Cu2 S3 Si1 (Imm2, #44), (010) biaxial strain, ε = -1.5% by MACE-MPA-0 (machine-learned potential) => volume 17.4 Å³ per atom
As1 Cu1 La1 (P6_3/mmc, #194) by PBEsol => volume 20.7 Å³ per atom
CsIn4Br5 (I4/m) by r²SCAN => volume 39.2 Å³ per atom
Ti3TaNb2W3Al3 (Imm2), -1% biaxial strain in the (001) plane by HSE06 => volume 16.2 Å³ per atom
Ba2 O6 Pb1 Pt2 Sr1 (Cm, #8), (010) biaxial strain, ε = +0.8% by PBEsol => volume 16.4 Å³ per atom
ordered Na0.5K1.5S (P-4m2, #115) by HSE06 => volume 31.6 Å³ per atom
Zr3NbSi4 (Pm) by HSE06 => volume 16.9 Å³ per atom
Ge1 Li2 Pb1 S4 (I-42m, #121) by WC => volume 20.7 Å³ per atom
C4 Hf1 Si2 W1 (P3m1, #156) by HSE06 => volume 12.2 Å³ per atom
Bi1 F1 Te1 (P6_3mc, #186) by SevenNet-l3i5+D3(BJ) (machine-learned potential) => volume 26.4 Å³ per atom
ordered PbS0.8Se0.2 (I4/mmm, #139) by BEEF-vdW => volume 28.4 Å³ per atom
Cu1 Li2 Sn1 (F-43m, #216) by r²SCAN => volume 15.4 Å³ per atom [measured: volume = 15.49 Å³/atom (diffraction)]